GFN1-xTB (tight binding) run on ZrS3 in P21/m, +1.5% uniaxial strain along [010] (remark: doubtful: it relaxed to a cell whose proportions differ from the given one's by over 8%) finished: computed smallest direct gap = 1.199 eV; vs experimental value: unstrained ZrS3 (ZrSe3 type, P21/m): smallest direct gap 2.57 eV (single crystal, E perpendicular to b, optical absorption)
HSE06 run on BeZn4S3Te2 in R3m, -1% biaxial strain in the (10-10) plane finished: computed smallest direct gap = 1.375 eV, energy relative to the unstrained cell = 1.568 meV/atom, mean in-plane stress, positive in tension = -1.138 GPa
HSE06 run on BeSeTeZn in P3m1 finished: computed smallest direct gap = 2.303 eV
vdW-DF2 run on Al5AsSb4 in Imm2, at 1 GPa finished: computed smallest direct gap = 0.749 eV
PBEsol run on Cd3Mg3S5Te in P3m1 finished: computed smallest direct gap = 0.186 eV
HSE06 run on MgZnO2 in C2/m, at 10 GPa finished: computed smallest direct gap = 4.621 eV; vs experimental value: MgZnO2 (alloy, P63mc): band gap 4.5 eV (film)
HSE06 run on GeO6SeSr in P312, lattice fixed to that of SrGeTeO6 finished: computed smallest direct gap = 4.119 eV
HSE06 run on Ag2Ba2F2SeTe in P4mm finished: computed smallest direct gap = 2.205 eV